Calculated properties

Compound & Symmetry & System & Method & Volume per atom [A^3/atom] & measured \\
\hline
Cu₆Hg₃As₄S₁₂ & #146 & +0.5% uniaxial strain parallel to [0001] & revPBE+D3(BJ) & 20 & unstrained Cu6Hg3As4S12 (R3): volume = 20.43 Å³/atom (diffraction) \\
ordered SrZr₀.₅Ti₀.₅O₃ & #123 & - & PBE & 13 & - \\
ordered Mg₀.₅Cd₀.₅SnO₃ & #146 & external pressure of 8 GPa & SevenNet-l3i5 (machine-learned potential) & 12 & - \\
zinc-blende GaP & F-43m & - & r2SCAN & 21 & volume = 20.24 Å³/atom (diffraction) \\